Compound; Symmetry; System; Functional; Result; experiment
Lu2CH2; No. 119; -; DFT-PBEsol; lowest optical phonon at the zone centre (negative if imaginary) 85.37 cm⁻¹; -
fluorite-type ScH2; -; +1% (001) biaxial strain; PET-OMAD-S (machine-learned potential); volume 8.9 Å³ per atom; unstrained ScH2 (Fm-3m): volume = 9.12 Å³/atom (diffraction)